DFT results

r²SCAN run on Ca3MgTa2N6 in C2/m finished: volume = 12.2 Å³ per atom
r²SCAN run on Ta3CuO8 in Ibam finished: volume = 11.2 Å³ per atom
r²SCAN run on Rh2CaO4 in Pnma finished: volume = 10.8 Å³ per atom [observed: volume 10.48 Å³/atom (diffraction)]
r²SCAN+D4 run on As2Te in P-3m1 finished: volume = 25.1 Å³ per atom
r²SCAN run on VHg2O3 in C2/m finished: volume = 17.5 Å³ per atom
HSE run on Pt5Pd3Se8 in P-4 finished: volume = 19.7 Å³ per atom
r²SCAN run on Pt2SeI2 in I41/amd finished: volume = 34.8 Å³ per atom
r²SCAN+rVV10 run on RbTaS2 in P63/mmc finished: volume = 20.6 Å³ per atom
r²SCAN+rVV10 run on MoVKO6 in Cm finished: volume = 14.3 Å³ per atom
r²SCAN+U run on CuRhO2 in P63/mmc finished: volume = 11.7 Å³ per atom [observed: CuRhO2 (R-3m): volume 11.71 Å³/atom (diffraction)]
r²SCAN run on GeSb2Te in R3m finished: volume = 31.8 Å³ per atom
r²SCAN run on PtNiMg4 in I422 finished: volume = 17.8 Å³ per atom